PET-OMAD-S (machine-learned potential) gives Sr2Ag4ZnGe3 [P-4m2, no. 115] a bulk modulus B of 66 GPa.

PET-MAD-S 1.6 (machine-learned potential) gives La2AuZnGe2 [P-6m2, no. 187] a bulk modulus B of 70 GPa.

PET-OMAD-S (machine-learned potential) gives IrPb2 [Fm-3m, no. 225] a bulk modulus B of 94 GPa.

SevenNet-0 (machine-learned potential) predicts that K2ScInO4 [P-3m1, no. 164] (1 + 1 superlattice) has a bulk modulus B of 91 GPa.

rVV10 gives NbSe2H [R3m, no. 160] a bulk modulus B of 53 GPa.

rVV10 predicts that ZnCdC2N4 [R-3m, no. 166] (1 + 1 superlattice) has a bulk modulus B of 100 GPa.

EAM (force field) predicts that CoAgCu4 [Amm2, no. 38] (1 + 1 superlattice) has a bulk modulus B of 122 GPa.

GGA-PBEsol predicts that B1 ZrN has a bulk modulus B of 270 GPa. When it is measured, the bulk modulus is 248 GPa.

SevenNet-l3i5 (machine-learned potential) gives Pt2CuIn [I4/mmm, no. 139] a bulk modulus B of 168 GPa.

MACE-MPA-0 (machine-learned potential) gives Ba2Mg4CoPt [Amm2, no. 38] (1 + 1 superlattice) a bulk modulus B of 35 GPa.

EAM (force field) gives TaCoMo [P-4m2, no. 115] (2 + 2 superlattice) a bulk modulus B of 186 GPa.

PET-OMat-S (machine-learned potential) gives Nb4P2BN [P-6m2, no. 187] (2 + 2 superlattice) a bulk modulus B of 201 GPa.